Simulation summary

Ir₂MoZrSi₂ (Pmn2₁) by MACE-MPA-0 (machine-learned potential) → atomic volume 15.1 Å³ per atom
BiScLi₂S₄ (C2/m) by PET-OMat-S+D3(BJ) (machine-learned potential) → atomic volume 18.8 Å³ per atom
Cu₂SrSb₂ (P4/nmm) by r²SCAN → atomic volume 22.5 Å³ per atom
LiF by GGA-PBEsol → atomic volume 8.0 Å³ per atom; vs experiment: volume = 8.17 Å³/atom (diffraction)
Al₃Ga₃As₂N₄ (Cm) by GGA-PBEsol → atomic volume 13.9 Å³ per atom
NbV4Si3 (I4/mcm) by r²SCAN → atomic volume 13.6 Å³ per atom
tetragonal BaO2 (I4/mmm) by MACE-MPA-0 (machine-learned potential) → atomic volume 17.4 Å³ per atom; vs experiment: volume = 16.52 Å³/atom (diffraction)
Pt2Mo-type Ni₂V by GGA-PBE → atomic volume 11.5 Å³ per atom; vs experiment: volume = 11.57 Å³/atom (diffraction)
L12 Cu3Au (Pm-3m) by EAM (force field) → atomic volume 13.0 Å³ per atom; vs experiment: volume = 13.08 Å³/atom (diffraction)
Ge2SnSiO8 (P1) by MACE-MPA-0 (machine-learned potential) → atomic volume 17.2 Å³ per atom
BiCaS₂F (P4/nmm) by PET-OMat-S+D3(BJ) (machine-learned potential) → atomic volume 21.2 Å³ per atom
CdSrSbF (P4/nmm) by RPBE → atomic volume 25.5 Å³ per atom
wurtzite MgO by optB88-vdW → atomic volume 12.3 Å³ per atom; vs experiment: MgO (Fm-3m): volume = 9.34 Å³/atom (diffraction)
PtBa₂H₆ (Cmce) by PET-MAD-S 1.6 (machine-learned potential) → atomic volume 14.4 Å³ per atom
Si₃CGe₂ (Imm2) by MS2 → atomic volume 17.0 Å³ per atom
vacancy-ordered double perovskite HfRb₂I₆ by SevenNet-0 (machine-learned potential) → atomic volume 45.8 Å³ per atom